Si: the Si(001) surface with 1 Ge, 1 O, 1 Si and 3 H added, structure 759d6f was studied in PBEsol, where its energy from the start equals -3.64 eV.
Within band alignment in G0W0 (on r²SCAN's bands), wolframite-type indium orthovanadate(010) (P2/c, No. 13) is found to have an ionisation energy by G0W0 of 7.72 eV and an electron affinity by G0W0 at the most stable face of 4.77 eV.
H|Ge1Si1|CH3 at −3% strain with 6×10¹² holes per cm² was studied in LDA (rigid bands), where its Stark shift of the gap equals 53 meV.
Li₂Al₃TaO₈ (R-3m, No. 166) was studied in r2SCAN, where its bulk modulus equals 152 GPa.
the WC–HfO₂–SiO₂ trilayer (HfO₂ thickness 2.4 nm, SiO₂ thickness 0.4 nm, cap-plane Sc count 1, O-plane N count 3) was studied in PBE, where its work of separation equals 6.96 J/m².
potassium hexafluoroaurate(V) (KAuF₆) (R-3, No. 148) was studied in r2SCAN, where its volume equals 14.6 Å³/atom. Experimentally, KAuF6 (R-3m) has a volume of 14.83 Å³/atom (diffraction).
Be-doped BP (10^18.95 cm⁻³) grown at 1100 °C with an anion share of 0.24 was studied in HSE (25% exact exchange, 33% in cubic BN), where its acceptor level equals 0.0820 eV.
Within RPBE, NbRhP(210) (Pnma, No. 62) is found to have an adsorption energy of H by RPBE of -0.51 eV, an adsorption energy of CO by RPBE of -1.32 eV and an adsorption energy of H less that of CO by RPBE of 0.81 eV.
Within r2SCAN, Ba2CuO2Br (R-3m) is found to have a net magnetic moment of 0.00 μB/atom.
Within r²SCAN+rVV10, Rb₂Ac₂Bi₂O (I4/mmm, No. 139) is found to have a density of 6.64 g/cm³, a cohesive energy of 3.94 eV/atom and a states at Fermi level of 0.054 per eV per atom.
CaCo₃ (R-3m, No. 166) was studied in r2SCAN, where its largest atomic moment equals 1.97 μB, its magnetisation equals 0.92 T, its size of the spin polarisation at Fermi level equals 56 % and its lead of parallel spins over the best other order equals 103 meV per magnetic atom.
LiIrSn₄ (I4/mcm, No. 140) was studied in PBE, where its net magnetic moment equals 0.00 μB/atom.